First-principles data

| crystal | space group | case | method | remark | result | lab value |
|---|---|---|---|---|---|---|
| hexagonal Mg$_{2}$Ni | P6$_{2}$22, no. 180 | (11$\bar{2}$0) biaxial strain, ε = -0.5% | DFT-PBEsol | - | unit-cell parameter a 5.126 Å; length of lattice vector c 13.01 Å; ρ 3.598 g/cm^3; mean distance to the closest neighbouring atom 2.610 Å; shortest Ni–neighbor distance in the first coordination shell 2.563 Å; longest Ni bond length in the first coordination shell 2.662 Å | unstrained Mg2Ni (Mg2Ni type, P6222): density = 3.46 g/cm³; unstrained Mg2Ni (P6222): a = 5.205, c = 13.236 Å (diffraction) |
| RhPtO$_{4}$ | Cmmm, no. 65 | [010] axis strained by +1.5%, remaining dimensions unchanged | DFT-PBEsol | doubtful: the average over energy may be far from the value at the Fermi level itself, and can even change the other way | near-Fermi-level density of states (DOS, window half-width ≈ 0.2 eV) 0.661 states/eV per atom | - |
| Ba$_{2}$HfZrP$_{4}$ | P4mm, no. 99 | biaxially strained by +2% in the (001) plane, cell otherwise fixed | DFT-PBEsol | - | mean distance to the closest neighbouring atom 2.638 Å; shortest Zr–neighbor distance in the first coordination shell 2.407 Å; longest Zr bond length in the first coordination shell 2.601 Å | - |
| rock-salt CdS | Fm-3m | started as rocksalt | PBE+D3(BJ) | - | E − E$_{ZB}$ 48.27 meV per atom | - |
| ReRu | P3m1, no. 156 | - | LDA (VWN) | - | near-Fermi-level density of states (DOS, window half-width ≈ 0.2 eV) 0.758 states/eV per atom | - |
| Al$_{5}$InN$_{4}$As$_{2}$ | Cm, no. 8 | - | RPBE+D3 | - | calculated VBM–CBM gap 0.00 eV | - |
| Ga$_{3}$PSb$_{2}$ | Imm2, no. 44 | biaxially strained by -3.6% in the (010) plane, cell otherwise fixed | DFT-r2SCAN | - | calculated VBM–CBM gap 0.46 eV | - |
| Ge$_{2}$GaSbTe$_{5}$ | Cm, no. 8 | - | DFT-PBEsol | - | atomic volume 27.8 Å³ per atom | - |
| B2 NiMn | Pm-3m | - | DFT-r2SCAN | - | net magnetic moment μ 2.37 μ_B/atom | - |
| CuZr | Cmcm, no. 63 | (100) biaxial strain, ε = -1.5% | DFT-r2SCAN | - | longest Cu bond length in the first coordination shell 3.301 Å; lattice strain perpendicular to the (100) planes 1.997 % | - |
| V$_{3}$Mn$_{3}$Sn$_{2}$ | Pm, no. 6 | +2% uniaxial deformation along [010] | MACE-MPA-0 (machine-learned potential) | - | atomic volume 15.1 Å³ per atom | - |
| MoWB$_{2}$ | I4$_{1}$md, no. 109 | - | DFT-PBE | - | near-Fermi-level density of states (DOS, window half-width ≈ 0.2 eV) 0.333 states/eV per atom | - |
| LaYTa$_{2}$O$_{8}$ | P2, no. 3 | (010) biaxial strain, ε = -1% | DFT-PBEsol | - | energy difference ΔE with respect to the unstrained lattice 2.743 meV per atom; direction-averaged in-plane stress σ$_{ip}$ (positive for tension) -3.236 GPa | - |
| Y$_{2}$CN | R$\bar{3}$m, no. 166 | - | PET-OMat-S (machine-learned potential) | without LO-TO splitting | top zone-centre optical mode 493 cm-1 | - |
| Y$_{3}$GaSb$_{4}$ | P3m1, no. 156 | at 8 GPa | DFT-PBE | - | atomic volume 30.8 Å³ per atom | - |
| HfZrO$_{4}$ | P$\bar{4}$m2, no. 115 | (001) biaxial strain, ε = +1% | DFT-PBE | - | unit-cell parameter a 3.641 Å; length of lattice vector c 5.234 Å; ρ 7.984 g/cm^3; mean distance to the closest neighbouring atom 2.081 Å; shortest Hf–neighbor distance in the first coordination shell 2.076 Å; longest Hf bond length in the first coordination shell 2.076 Å | - |